First-principles data

Task: estimate the evGW0@r²SCAN result for a neutral Si vacancy in beta-KSiH3 (space group Pnma) (40-atom cell).
Answer: calculated largest energy gap near the Fermi level 3.705 eV and calculated HOMO-LUMO gap 3.705 eV

Q: What does B3LYP+SOC give for S replacing O (site 3 of 3) in orthorhombic O$_3$W (space group P2$_1$2$_1$2$_1$) (substitution level 1/24)?
A: The calculated largest energy gap near the Fermi level is 2.069 eV and the calculated HOMO-LUMO gap is 2.069 eV.
In experiments on undoped O3W (monoclinic), the band gap is 2.6 eV (approximate value).

Task: estimate the optB88-vdW result for Bi replacing Hf (next to 4 S and 2 Se) in monoclinic Hf$_3$S$_7$SeTi (space group Cm) (substitution level 1/9).
Answer: calculated largest energy gap near the Fermi level 0.585 eV and calculated HOMO-LUMO gap 0.000 eV

Q: What does r²SCAN50 give for B replacing C (2-fold site) in rhombohedral C$_4$CuK$_3$N$_4$ (space group R3c) (substitution level 1/8) (remark: doubtful)?
A: The calculated largest energy gap near the Fermi level is 5.311 eV.

Task: estimate the RS-DDH result for monoclinic I$_5$K$_2$Li$_3$ (space group C2/m).
Answer: calculated largest energy gap near the Fermi level 6.088 eV and calculated HOMO-LUMO gap 6.088 eV

Task: estimate the r²SCAN result for a neutral Te vacancy (site 2 of 5) in monoclinic STe$_5$Zn$_6$ (space group Pm) (24-atom host supercell).
Answer: calculated largest energy gap near the Fermi level 1.139 eV and calculated HOMO-LUMO gap 1.139 eV

Task: estimate the HSE12 result for a neutral F vacancy in cubic BaF$_6$Sn (space group Fm$\bar{3}$m) (32-atom host supercell).
Answer: calculated largest energy gap near the Fermi level 4.064 eV, calculated HOMO-LUMO gap 2.370 eV, total spin moment m$_s$ of the cell 1 Bohr magnetons and maximum spin magnetic moment on a single atom 0.418 Bohr magnetons

Q: What does HISS give for F replacing O (site 5 of 6) in triclinic Cu$_3$K$_2$O$_{12}$Se$_4$ (space group P$\bar{1}$) (substitution level 1/24) (remark: doubtful)?
A: The calculated largest energy gap near the Fermi level is 1.278 eV.

Q: What does HSEsol give for scheelite O$_4$SrW?
A: The calculated largest energy gap near the Fermi level is 6.147 eV and the calculated HOMO-LUMO gap is 6.147 eV.

Task: estimate the r²SCAN result for a neutral Cl vacancy in orthorhombic ClI$_2$Li$_3$ (space group Imm2) (30-atom host supercell).
Answer: calculated largest energy gap near the Fermi level 2.599 eV and calculated HOMO-LUMO gap 1.071 eV

Task: estimate the DD-r²SCANH result for a neutral S vacancy (site 1 of 3) in monoclinic Mg$_2$S$_3$Se$_3$Zn$_4$ (space group Cm) (24-atom host supercell).
Answer: calculated largest energy gap near the Fermi level 2.585 eV and calculated HOMO-LUMO gap 2.585 eV

Task: estimate the r²SCAN result for a neutral Ti vacancy (site 2 of 3) in monoclinic O$_9$Pb$_2$SrTi$_3$ (space group Pm) (30-atom host supercell).
Answer: calculated largest energy gap near the Fermi level 1.597 eV and calculated HOMO-LUMO gap 1.597 eV

Task: estimate the HSE result for AgFeI4 (space group I-4) (remark: not the ground state; doubtful).
Answer: calculated largest energy gap near the Fermi level 1.688 eV and calculated HOMO-LUMO gap 1.688 eV

Task: estimate the GGA-PBEsol result for monoclinic Al$_3$Ga$_2$In$_2$N$_7$ (space group Cm).
Answer: calculated largest energy gap near the Fermi level 1.340 eV and calculated HOMO-LUMO gap 1.340 eV

Task: estimate the HSE result for Sr replacing Mg in B8 MgTe (substitution level 1/24).
Answer: calculated largest energy gap near the Fermi level 1.592 eV and calculated HOMO-LUMO gap 1.592 eV
In experiments on undoped MgTe (phase not stated), the band gap is 3.49 eV.

Task: estimate the r²SCAN result for a neutral In-on-Ga antisite defect (site 2 of 3) in rhombohedral Ga$_3$InN$_4$ (space group R3m) (32-atom host supercell).
Answer: calculated largest energy gap near the Fermi level 0.901 eV and calculated HOMO-LUMO gap 0.901 eV
When Ga3InN4 (alloy, P63mc) is measured, the band gap is 2.55 eV (film, 105 nm, 295 K, optical transmission).

Q: What does HSE give for tetragonal CuGaHg$_2$Te$_4$ (space group I$\bar{4}$)?
A: The calculated largest energy gap near the Fermi level is 0.551 eV and the calculated HOMO-LUMO gap is 0.551 eV.

Task: estimate the HSE result for P replacing S (site 1 of 2) in monoclinic Ag$_2$HgS$_3$SeSn (space group Cm) (substitution level 1/12).
Answer: calculated largest energy gap near the Fermi level 0.655 eV, calculated HOMO-LUMO gap 0.655 eV, total spin moment m$_s$ of the cell 1 Bohr magnetons and maximum spin magnetic moment on a single atom 0.359 Bohr magnetons

Task: estimate the DD-r²SCANH result for P replacing S (site 6 of 8) in trigonal S$_8$Sn$_3$Ti (space group P3m1) (substitution level 1/24) (remark: doubtful: the k-mesh, or the interpolation on it, may be too coarse).
Answer: calculated largest energy gap near the Fermi level 1.018 eV, total spin moment m$_s$ of the cell 0.000 Bohr magnetons and maximum spin magnetic moment on a single atom 0.001 Bohr magnetons

Task: estimate the AM05 result for Ru replacing Li in rhombohedral LiNbO$_3$ (space group R3c) (x_Ru = 12.5%).
Answer: calculated largest energy gap near the Fermi level 1.485 eV and calculated HOMO-LUMO gap 0.000 eV
Measurements on undoped LiNbO3 (R3c) find an optical gap of 3.85 eV (single crystal, congruent composition, absorption edge at 322 nm).

Task: estimate the DFT-LDA result for Cl replacing O (2-fold site) in orthorhombic H$_4$O$_4$P$_2$Zn (space group Pmma) (substitution level 1/16).
Answer: calculated largest energy gap near the Fermi level 2.848 eV and calculated HOMO-LUMO gap 0.330 eV

Task: estimate the HSE result for Ru substituting for Cu in CuAlTe2 (space group I-42d) (1 in 8) (remark: doubtful: the run may have ended in a false, metastable or unconverged electronic or spin state).
Answer: calculated largest energy gap near the Fermi level 0.239 eV, calculated HOMO-LUMO gap 0.000 eV, total spin moment m$_s$ of the cell 1 Bohr magnetons and maximum spin magnetic moment on a single atom 0.777 Bohr magnetons
As measured, undoped CuAlTe2 (I-42d) has a band gap of 2.06 eV (approximate).

Task: estimate the HSEsol result for chalcopyrite CuInS$_2$ (space group I$\bar{4}$2d).
Answer: calculated largest energy gap near the Fermi level 1.135 eV and calculated HOMO-LUMO gap 1.135 eV
When CuInS2 (I-42d) is measured, the band gap is 1.53 eV (chalcopyrite, single crystal, 300 K, spectroscopic ellipsometry).

Q: What does B3PW91 give for monoclinic Bi$_3$InSe$_6$ (space group P2$_1$/m)?
A: The calculated largest energy gap near the Fermi level is 1.307 eV and the calculated HOMO-LUMO gap is 1.307 eV.
As measured, Bi1.5In0.5Se3 (alloy, R-3m) has a band gap of 0.6 eV (film, optical).